{"compound": "hexagonal manganese monogermanide(10-10) surface", "space_group": "#191", "system": "slab thickness = 7.2 Å", "measured": "bulk MnGe (P213): band gap 0 eV (a metal, no gap)", "method": "PBEsol", "computed band gap [eV]": 0.00}
{"compound": "orthorhombic magnesium palladium arsenide MgPd2As", "space_group": "#62", "method": "r²SCAN", "electronic density of states near the Fermi level (within about 0.4 eV) [states/eV per atom]": 0.313}
{"compound": "monoclinic CsAsH2(010) surface", "space_group": "#8", "system": "slab thickness = 14.8 Å", "method": "SCAN+rVV10", "ionization potential (IP) [eV]": 3.51}
{"compound": "monoclinic SnGeSe4", "space_group": "#11", "method": "rev-vdW-DF2", "average volume per atom [Å3/atom]": 24.5}
{"compound": "monoclinic copper vanadium oxide CuVO3(010) surface", "space_group": "#8", "system": "slab thickness = 9.4 Å", "method": "HSE06", "computed minimum direct band gap [eV]": 0.665}
{"compound": "rhombohedral titanium niobium molybdenum nitride Ti2NbMo3N6", "space_group": "#146", "method": "r²SCAN+SOC", "electronic density of states near the Fermi level (within about 0.4 eV) [states/eV per atom]": 0.344}
{"compound": "tetragonal barium magnesium oxide BaMgO2(100) surface", "space_group": "#129", "system": "slab thickness = 9.8 Å", "method": "PBEsol", "ionization potential (IP) [eV]": 4.11}
{"compound": "tetragonal barium silver arsenide BaAg4As2", "space_group": "#136", "system": "Si_{As}, substituted fraction x = 1/8", "method": "PBEsol", "electronic density of states near the Fermi level (within about 0.4 eV) [states/eV per atom]": 0.284}
{"compound": "monoclinic Sn3GeS4Se4", "space_group": "#6", "method": "HSEsol", "computed minimum direct band gap [eV]": 1.239}
{"compound": "rhombohedral Ba-Pt-Cu compound Ba2PtCu", "space_group": "#160", "method": "vdW-DF3-opt2", "remark": "doubtful", "Fermi velocity averaged over the Fermi surface [10⁵ m/s]": 3.139}
{"compound": "tetragonal Ni-Cu compound NiCu4(110) surface", "space_group": "#87", "system": "slab thickness = 4.0 Å", "method": "PBEsol+DMFT", "maximum dynamically screened moment of a d shell in the paramagnetic state [Bohr magnetons]": 0.232, "maximum instantaneous local moment of a d shell [Bohr magnetons]": 0.955, "quasi-particle mass in units of the bare band mass": 1.416}
{"compound": "triclinic indium gallium selenide InGaSe2", "space_group": "#2", "method": "PET-OMat-S (machine-learned potential)", "G_H [GPa]": 8.04, "Young's modulus (Voigt–Reuss–Hill average) [GPa]": 19.74, "highest zone-center phonon frequency of the computed cell [1/cm]": 266.5, "isotropic Poisson ratio (VRH)": 0.228, "isotropic aggregate V_P [km s⁻¹]": 2.167, "transverse sound velocity v_t of the polycrystalline aggregate [km s⁻¹]": 1.286}
{"compound": "orthorhombic Y-Co-Ni compound Y2Co5Ni5", "space_group": "#47", "system": "Pt_{Ni} (next to 4 Co and 4 Ni), substituted fraction x = 1/10", "method": "r²SCAN", "electronic density of states near the Fermi level (within about 0.4 eV) [states/eV per atom]": 0.784, "DOS spin polarization near E_F [%]": -61.10, "net spin magnetic moment per cell [Bohr magnetons]": 20.36, "largest local spin magnetic moment μ_spin [Bohr magnetons]": 1.919}
{"compound": "monoclinic strontium silver bismuth selenide SrAgBiSe3(010) surface", "space_group": "#11", "system": "slab thickness = 10.4 Å", "method": "HSE06", "surface energy γ [J/m²]": 0.38}
{"compound": "tetragonal Ca-Pt-Pd-Al compound Ca2Pt3PdAl4", "space_group": "#115", "method": "r²SCAN", "unit-cell parameter a [Å]": 4.310, "c [Å]": 10.07}
{"compound": "tetragonal La-Rh-Sn compound LaRhSn3", "space_group": "#107", "system": "B_{i} (q = 0), calculated in a cell of 25 atoms", "method": "GAM", "electronic density of states near the Fermi level (within about 0.4 eV) [states/eV per atom]": 0.589}
{"compound": "triclinic Sn2S3Se", "space_group": "#2", "system": "2D sheet, N = 2 layers", "method": "PBEsol+D3(BJ)", "ionization potential (IP) [eV]": 6.47}
{"compound": "MnPt2Se6", "system": "neutral Pt vacancy in a sheet, 27-atom cell, from the pure elements", "method": "PBEsol", "formation energy [eV]": 2.63}
{"compound": "W2RuIr4Cu", "space_group": "P3m1", "method": "PBEsol", "bulk elastic modulus [GPa]": 322}
{"compound": "Bi2O2Se", "space_group": "I4/mmm", "system": "Te substituting for Se, 20% Te", "method": "LDA", "computed largest energy gap near the Fermi level [eV]": 0.336, "computed electronic gap between occupied and empty levels [eV]": 0.336}
{"compound": "orthorhombic barium magnesium germanide BaMgGe", "space_group": "#63", "measured": "BaMgGe (anti-PbFCl type, P4/nmm): density 4.56 g/cm³ (from cell volume, X-ray)", "method": "r²SCAN", "unit-cell parameter a [Å]": 4.722, "lattice constant b [Å]": 8.176, "c [Å]": 9.611, "mass density [g cm⁻³]": 4.193, "average distance from each atom to its closest neighbor [Å]": 3.028, "average distance from Mg to its 3 nearest neighbors [Å]": 2.726}
{"compound": "trigonal dimagnesium silicate", "space_group": "#164", "system": "Bi_{Si}, substituted fraction x = 1/6", "method": "HSE06", "substitution energy [eV]": 8.47}
{"compound": "SC16 gallium(III) arsenide(001) surface", "space_group": "#205", "system": "slab thickness = 6.9 Å", "measured": "GaAs (F-43m): surface energy 0.87 J/m² ((110) face, fracture energy, fracture experiments)", "method": "PET-OMat-S (machine-learned potential)", "surface energy γ [J/m²]": 0.20}
{"compound": "tetragonal beryllium cadmium selenide BeCdSe2", "space_group": "#122", "system": "Li_{i} (q = 0), relative to the pure elements, supercell of 32 atoms", "method": "r²SCAN", "formation energy [eV]": 0.94}
{"compound": "Y2Pt5Cu5", "space_group": "Pmmm", "system": "neutral Pt-on-Y antisite (6-fold site), 24-atom cell, from the pure elements", "method": "r²SCAN+SOC", "remark": "doubtful: it includes the strain energy of another functional's geometry", "formation energy [eV]": 3.62}
{"compound": "MgZn2HgSSe3", "space_group": "Pm", "method": "r²SCAN", "remark": "doubtful: it includes the strain energy of another functional's geometry", "ΔE_mix vs. Pm Mg3HgSSe3 and Pm Zn3HgSSe3 [meV atom⁻¹]": 2.177}
{"compound": "orthorhombic Ti3B3N(001) surface", "space_group": "#63", "system": "slab thickness = 6.0 Å", "method": "PBEsol", "surface energy γ [J/m²]": 3.58}
{"compound": "tetragonal Mg-Ir compound MgIr4(110) surface", "space_group": "#87", "system": "slab thickness = 12.9 Å", "method": "HSEsol", "remark": "doubtful: it includes the strain energy of another functional's geometry", "surface energy γ [J/m²]": 3.62}
{"compound": "cubic La-Ru-Pd compound La2RuPd", "space_group": "#225", "system": "Ru_{La} (q = 0), relative to the pure elements, supercell of 32 atoms", "method": "PBEsol", "remark": "doubtful", "formation energy [eV]": 2.39}
{"compound": "monoclinic zirconium tantalum molybdenum carbide Zr2Ta2MoC5", "space_group": "#12", "system": "N_{C} (next to 6 Ta), substituted fraction x = 1/15", "method": "r²SCAN+SOC", "remark": "doubtful: it includes the strain energy of another functional's geometry", "substitution energy [eV]": -0.96}
{"compound": "monoclinic cadmium manganese oxide Cd2Mn3O8(110) surface", "space_group": "#12", "system": "slab thickness = 15.1 Å", "method": "HISS", "remark": "not the ground state", "ionization potential (IP) [eV]": 7.67}
{"compound": "trigonal B3P2Sb", "space_group": "#156", "system": "V_{P} (q = 0) (site 4 of 4), calculated in a cell of 48 atoms", "method": "r²SCAN", "remark": "doubtful: the cell, or its vacuum, may be too small for this result", "avg. 1NN radial relaxation around the defect (+ outward, − inward) [Å]": 0.690, "maximum host-atom displacement [Å]": 0.855}